Simulation summary

formula  space group  method  result  experiment
monoclinic Ag₂SiS₃  P2₁/c, monoclinic  AMSET (on r²SCAN's bands)  electron mobility (μe) of the cell's absorber 59.7 cm²/(V s); hole mobility μp in the solar cell 2.8 cm²/(V s)  -
Sr2CuO3  Immm  r²SCANh  electronic band gap (r2SCANh hybrid meta-GGA) 2.59 eV; r²SCANh direct–fundamental gap difference 0.10 eV  optical gap 1.5 eV (roughly, the absorption edge, at an unstated temperature)